DFT results

| Formula | Symmetry | Case | Theory | Remark | Result | experiment |
|---|---|---|---|---|---|---|
| As4 Be1 Ge2 Zn1 | I-4 | - | r²SCAN+D3(BJ) | - | mean electron mass 0.21 m_e | - |
| Al1 Ru1 | P4_2/mmc | - | WC | - | calculated band gap 0.00 eV | Al1 Ru1 (Pm-3m): band gap = 0 eV (metallic, no gap) |
| Al4 As4 Ga1 Sb1 | Imm2 | in the unit cell of InAl4As4Sb | hybrid DFT (HSE06) | - | calculated smallest direct gap 1.657 eV | - |
| Be1 Te2 Zn1 | P3m1 | - | optPBE-vdW | - | energy of formation -0.40 eV/atom | - |
| L21 TiCu2Al | - | under biaxial strain of +2% in the (110) plane | DFT (PBEsol) | - | volume 13.6 Å³/atom | unstrained TiCu2Al (Fm-3m): volume = 13.66 Å³/atom (diffraction) |
| As4 B2 Ga3 N1 | R3m | - | r²SCAN+SOC | doubtful: it includes the strain energy of another functional's geometry | energy of formation -0.07 eV/atom | - |
| Ta2W2Cu | I4/mmm | - | PET-OMat-S (machine-learned potential) | - | volume 16.2 Å³/atom | - |
| B1 Ga3 N2 P2 | P3m1 | in the unit cell of Al3BN2P2 | DFT (r2SCAN) | - | mean distance to the nearest neighbour 1.902 Å; mean distance from the Ga site to its first shell of neighbours 1.988 Å | - |